K₃O₄F in I4/mmm
functional: r2SCAN
volume: 17.2 Å³/atom

La₂Ir₃Ga in R3̄m
functional: HISS
density of states within about 0.2 eV of the Fermi level: 0.283 states/eV per atom

rock salt titanium carbide in Fm3̄m, under uniaxial strain of -1.5% in the [001] direction
functional: MEAM (force field)
volume: 10.7 Å³/atom
experiment: unstrained TiC (Fm-3m): volume 10.13 Å³/atom (diffraction)

orthorhombic tridymite (silica) in C222₁
functional: HSE06
calculated band gap: 7.38 eV
experiment: SiO2 (phase not stated): band gap 9.0 eV (indirect)

ZrSnPtS₆ in P3m1, +1.5% [11̄00]/[0001] shear strain
functional: DD-r2SCANH
calculated band gap: 1.39 eV

CaLa₂Ga₃ in P4/mmm
functional: BLYP
density of states within about 0.2 eV of the Fermi level: 0.841 states/eV per atom

Ba₂Au₄ZnGaIn₂ in C222
functional: HISS
volume: 24.9 Å³/atom

RbLuS₂ in P6₃/mmc, same cell size and shape as RbScS₂
functional: HSE06
remark: without LO-TO splitting
highest zone-center phonon: 320 cm-1

CsRbCdCa₂O₄ in Cm
functional: PBEsol
lowest optical phonon at the zone centre (negative if imaginary): -58.72 cm⁻¹
mean electronic relative permittivity: 3.847
long-wavelength refractive index (mean over directions): 1.961

LaFe2Si in C2/m
functional: PBEsol
remark: doubtful: it relaxed to a cell whose proportions differ from the given one's by over 8%
volume: 17.8 Å³/atom

KHBr2 in I4/mcm
functional: PBEsol
calculated band gap: 4.40 eV

InGaAlAs₃ in Imm2
functional: PBEsol
volume: 24.5 Å³/atom

Ba2ZrSnO6 in Fm-3m, at 6 GPa
functional: r2SCAN
lattice constant a: 8.243 Å
density: 6.886 g/cm³
mean distance to the nearest neighbour: 2.224 Å
shortest distance from O to its first shell of neighbours: 2.049 Å
longest distance from O to its first shell of neighbours: 2.072 Å
change in volume: -3.357 %

GeSi₁₀C in P3m1, -3% biaxial strain in (0001), no Poisson relaxation
functional: SOGGA
lowest optical phonon at the zone centre (negative if imaginary): 58.45 cm⁻¹

calcium metatantalate in C2/m
functional: HSE06
electron effective mass: 1.17 m_e

monoclinic wolframite-type copper tungstate, +3% biaxial strain parallel to (010)
functional: PET-OMat-S (machine-learned potential)
remark: not the ground state
lowest optical phonon at the zone centre (negative if imaginary): 71.29 cm⁻¹

Cd6S5Se in Pmm2
functional: Stillinger-Weber (force field)
lowest optical phonon at the zone centre (negative if imaginary): 64.32 cm⁻¹

ordered Sc₀.₂₅Al₀.₇₅N in P3m1
functional: PBEsol
calculated smallest direct gap: 3.032 eV

BaAu2Ga2 in I4/mmm, +2.25% uniaxial strain along [001]
functional: r2SCAN
lattice constant a: 4.542 Å
lattice constant c: 11.32 Å
density: 9.535 g/cm³
mean distance to the nearest neighbour: 2.814 Å
shortest distance from Ga to its first shell of neighbours: 2.631 Å
longest distance from Ga to its first shell of neighbours: 2.631 Å

MnAl₅ in P6̄2m
functional: r2SCAN
lowest optical phonon at the zone centre (negative if imaginary): 180.2 cm⁻¹

Hf₃NbN₄ in Pmmm
functional: BLYP
formation energy: -1.49 eV/atom

Ti₂Sn₃S₄Se₆ in P3m1
functional: rev-vdW-DF2
remark: doubtful: the gap is so narrow that the bands may be crossed or inverted
calculated band gap: 0.03 eV

TaPdS₂ in P6̄m2, same cell size and shape as VPdS₂
functional: PBEsol
density of states within about 0.2 eV of the Fermi level: 0.390 states/eV per atom
mean Fermi velocity: 4.451 10⁵ m/s
Drude plasma energy (mean over directions): 3.931 eV
Drude plasma energy (in the basal plane): 4.040 eV
Drude plasma energy (along c): 3.704 eV
resistivity times mean free path, ρλ (mean over directions): 16.01 10⁻¹⁶ Ω m²

Ga₅PAsSb₃ in Imm2, P = 1 GPa
functional: HISS+SOC
calculated band gap: 1.02 eV

niobium monoxide in P6̄m2
functional: r2SCAN
formation energy: -1.66 eV/atom
experiment: NbO (Pm-3m): formation enthalpy -405.8 kJ/mol (298 K)

Be₂Hg₂Zn₃Te₇ in R3m
functional: PBEsol0+SOC
calculated band gap: 1.76 eV

ZrIrLiAl in F4̄3m
functional: mBEEF
volume: 15.3 Å³/atom

MoOBr2I2 in C2/m
functional: r2SCAN+rVV10
volume: 27.8 Å³/atom

alpha-germanium telluride in R3m, under uniaxial strain of +1% in the [112̄0] direction
functional: WC
energy relative to the unstrained cell: 0.577 meV/atom
uniaxial stress, positive in tension: 0.772 GPa

InSiCN in P3m1
functional: PBEsol
transverse speed of sound in a polycrystal: 4.203 km/s
elastic Debye temperature: 598.5 K

bismuth oxysulfide in Pnnm
functional: LDA
formation energy: -1.01 eV/atom

antiperovskite La₃InO in Pm3̄m
functional: SevenNet-l3i5 (machine-learned potential)
longitudinal speed of sound in a polycrystal: 3.582 km/s
transverse speed of sound in a polycrystal: 1.613 km/s
elastic Debye temperature: 181.0 K